Computed values

Formula  Space group  Case  Theory  Driving force to decompose in water at pH 7 and 0 V [eV per atom]  Share of its atoms other than O and H that dissolve or leave as gas at pH 7 and 0 V [%]  Volume of the solids with oxygen that it turns into at pH 7 and 0 V, over its own
Ni5B2  C2/c  pH: 7  a Pourbaix diagram (r2SCAN, with tabulated energies of ions and oxides)  0.60  29  0.0